DFT results

Q: What does WC give for rhombohedral Ga5Al3As8 (R3m, No. 160) (R3m-ordered, unlike-pair fraction 25%)?
A: The calculated band gap is 0.83 eV.

Q: What does r²SCAN give for triclinic CdBiAsO5 (P-1, No. 2) (-1.5% biaxial strain parallel to (001)) (remark: doubtful)?
A: The hole mass (harmonic mean over directions) is 2.079 m_e.

Q: What does r²SCAN give for rhombohedral Ca4As2BrI (R-3m, No. 166)?
A: The electron effective mass is 0.46 m_e.

Task: estimate the r²SCAN result for tetragonal MgMnSi (P4/nmm, No. 129).
Answer: elastic constant C13 38.85 GPa, elastic constant C33 169.4 GPa, elastic constant C44 48.98 GPa, largest spin moment on one atom 2.620 μB, Poisson's ratio (Hill average) 0.201 and longitudinal speed of sound in a polycrystal 6.359 km/s

Task: estimate the HSE result for hexagonal NaTaO2 (P63/mmc, No. 194).
Answer: electron effective mass 1.17 m_e

Task: estimate the r²SCAN result for L12 Fe3Ge (magnetic ordering: UUD).
Answer: density of states within about 0.2 eV of the Fermi level 0.650 states/eV per atom, mean Fermi velocity 2.826 10⁵ m/s, spin polarisation near the Fermi level 5.04 % and largest spin moment on one atom 2.774 μB
When Fe3Ge (Pm-3m) is measured, the ordered moment is 2.2 μB (for Fe, magnetization and Mossbauer spectroscopy).

Task: estimate the r2SCAN+D3(BJ) result for trigonal Sr3Ga3Ge2TaO14 (P321, No. 150).
Answer: electron effective mass 0.46 m_e

Q: What does AM05 give for Hg2Sn2STe3 (Pmmm) (on the lattice of Pb2Sn2STe3)?
A: The density of states within about 0.2 eV of the Fermi level is 0.413 states/eV per atom.